First-principles data

* L12 CrPd3, -1.5% strain along [001], no Poisson relaxation: PET-OMat-S (machine-learned potential) highest Gamma-point phonon wavenumber of the calculated cell 253.2 1/cm, E(ε) − E(0) 2.022 meV/atom, longitudinal stress in uniaxial tension (+) or compression (−) -2.914 GPa
* C4Ta3Zr [P-6m2, #187]: PBEsol (remark: without LO-TO splitting) top zone-centre optical mode 736 1/cm
* TiTe2 [Fd-3m]: r²SCAN mean atomic volume 28.5 A^3/atom [experiment: TiTe2 (P-3m1): volume 26.76 Å³/atom (diffraction)]
* MnS [Cmc2_1, #36]: PBEsol+DMFT maximum long-time d-shell magnetic moment in the paramagnetic phase 4.712 Bohr magnetons, maximum short-time (τ = 0) d-shell moment 4.743 Bohr magnetons
* Ga2In2N5Sc [Imm2, #44]: HSE06 electron effective mass m* 0.19 mₑ
* C6Nb5Ta [P-6, #174]: r²SCAN mean atomic volume 12.2 A^3/atom
* SSn [Cmc2_1, #36]: r2SCAN+rVV10 theoretical electronic band gap 0.80 eV [experiment: SSn (Pnma): band gap 1.07 eV]
* Ru5Ni [P4/mmm]: HSE06 theoretical electronic band gap 0.00 eV
* CdSeSnTe [P4mm, #99]: optB88-vdW mean atomic volume 29.8 A^3/atom
* Al3N4Sc [Pm, #6]: LDA mean atomic volume 11.0 A^3/atom
* Bi4Cd2SiSn [I-42m, #121]: r2SCAN+SOC formation energy 0.17 eV per atom
* CdF6SrZn [P312, #149]: WC formation energy -2.90 eV per atom
* AlAs4B2In [Pmm2, #25]: PBEsol+D3 (remark: doubtful: it includes the strain energy of another functional's geometry) formation energy 0.09 eV per atom
* Al2Ir6Zn3Zr [Immm, #71], +0.75% (100) biaxial strain: BLYP density of states within about 0.4 eV of the Fermi energy 0.243 states/eV per atom
* AuMo [Cmme, #67]: BLYP mean atomic volume 18.1 A^3/atom
* ZrRhPdPt [Pmmm]: PBEsol K0 229 GPa